Computed values

When cubic BaZrO3 (Pm-3m) (+2.4% biaxial strain in the (110) plane) is calculated with PET-MAD-S 1.6+D3(BJ) (machine-learned potential), the average volume per atom is 15.2 Å^3/atom. Experimentally, unstrained BaZrO3 (Pm-3m) has a volume of 14.73 Å³/atom (diffraction).
When TiO2 (Fd-3m) is calculated with revPBE, the average volume per atom is 25.1 Å^3/atom. Experiment gives TiO2 (P42/mnm) a volume of 10.39 Å³/atom (diffraction).
When HfZrTi2O8 (I-4) is calculated with GGA-PBE, the average volume per atom is 10.9 Å^3/atom.
When Sb2SSeTe (R3m) is calculated with PBE+D3, the average volume per atom is 28.1 Å^3/atom.
When CaPbRu2O6 (I-42m) is calculated with SevenNet-l3i5 (machine-learned potential), the average volume per atom is 12.3 Å^3/atom.
When LiInO2 (P4/mmm) is calculated with SevenNet-l3i5 (machine-learned potential), the average volume per atom is 10.6 Å^3/atom.
We ran PET-MAD-S 1.6 (machine-learned potential) on KAl2Ga (F-43m) and found that its average volume per atom is 21.8 Å^3/atom.
When InGaZnO4 (R3m) (biaxially strained by -1.2% in the (0001) plane) is calculated with GGA-PBEsol, the average volume per atom is 11.6 Å^3/atom.
When Ga5P3As2 (R3m) (biaxially strained by -1.5% in the (0001) plane) is calculated with GFN1-xTB (tight binding), the average volume per atom is 22.5 Å^3/atom.
When MgZnS2 (P-4m2) is calculated with GGA-PBE, the average volume per atom is 21.6 Å^3/atom.
When RuNi4Si10 (Immm) is calculated with PET-OMat-S (machine-learned potential), the average volume per atom is 13.7 Å^3/atom.
We ran PET-OMat-S (machine-learned potential) on MnZr2Al (Fm-3m) and found that its average volume per atom is 17.9 Å^3/atom.
We ran GGA-PBEsol on B2 PdMn (Pm-3m) (remark: not the ground state) and found that its average volume per atom is 14.5 Å^3/atom. Experiment gives it a volume of 15.63 Å³/atom (diffraction).
We ran MACE-MPA-0 (machine-learned potential) on Ni4GeSi3 (R3) and found that its average volume per atom is 11.7 Å^3/atom.
When Ti4HfCN4 (R3m) (biaxially strained by -0.75% in the (0001) plane) is calculated with LDA, the average volume per atom is 9.6 Å^3/atom.
When MnFe2Ni3 (Pmmm) (biaxially strained by -0.75% in the (100) plane) is calculated with MEAM (force field), the average volume per atom is 11.5 Å^3/atom.
When cubic BaSnO3 (Pm-3m) (-1% biaxial strain in the (111) plane) is calculated with PET-OMAD-S (machine-learned potential), the average volume per atom is 13.9 Å^3/atom. Measurements on unstrained BaSnO3 (Pm-3m) find a volume of 13.87 Å³/atom (diffraction).
We ran MACE-MPA-0 (machine-learned potential) on Co2Ni3Si10 (R-3m) (biaxially strained by +1.6% in the (0001) plane) and found that its average volume per atom is 13.5 Å^3/atom.
When SiGe (P3m1) (biaxially strained by +2% in the (0001) plane) is calculated with GGA-PBEsol, the average volume per atom is 22.1 Å^3/atom.
We ran SevenNet-0 (machine-learned potential) on Co4NiSi10 (R-3m) (biaxially strained by +2% in the (0001) plane) and found that its average volume per atom is 13.2 Å^3/atom.
We ran GGA-PBE on ScAlO3 (R32) (-2.4% strain applied along the [0001] axis) and found that its average volume per atom is 10.2 Å^3/atom. When unstrained ScAlO3 (Pnma) is measured, the volume is 9.30 Å³/atom (293 K, diffraction).
When LiAgB2C2 (Imm2) is calculated with GGA-PBEsol, the average volume per atom is 8.9 Å^3/atom.
When fcc Al (16 GPa) is calculated with PET-MAD-S 1.6 (machine-learned potential), the average volume per atom is 13.9 Å^3/atom. As measured, Al (Fm-3m) at ambient pressure has a volume of 16.41 Å³/atom (diffraction).
We ran GGA-PBEsol on ScNbGa2Sb2 (Amm2) (+2.4% biaxial strain in the (001) plane) and found that its average volume per atom is 19.9 Å^3/atom.